{"formula": "Ba2SeH2", "sg": "P-3m1, no. 164", "xc": "PBEsol", "bulk modulus [GPa]": 34}
{"formula": "InAu", "sg": "Pnma, no. 62", "xc": "MACE-MPA-0 (machine-learned potential)", "volume per atom [Å3/atom]": 22.2}
{"formula": "In3GaP3As", "sg": "Amm2", "xc": "HSE06", "calculated band-gap energy [eV]": 1.20}
{"formula": "Sn2TaS2Se4", "sg": "P3m1, no. 156", "xc": "r2SCAN+rVV10", "volume per atom [Å3/atom]": 23.9}
{"formula": "ZrCdAg2O4", "sg": "I-4, no. 82", "xc": "HSE06", "volume per atom [Å3/atom]": 16.7}
{"formula": "Cs4RbCuO2Te", "sg": "P4/mmm", "case": "+3.38% shear strain between [110] and [001]", "xc": "TASK", "calculated band-gap energy [eV]": 2.46}
{"formula": "KMgSb", "sg": "P63/mmc", "xc": "PBEsol", "volume per atom [Å3/atom]": 33.2, "lab value": "KMgSb (P4/nmm): volume = 31.65 Å³/atom (diffraction)"}
{"formula": "KNaCdO2", "sg": "C2/m", "xc": "B3LYP", "bulk modulus [GPa]": 34}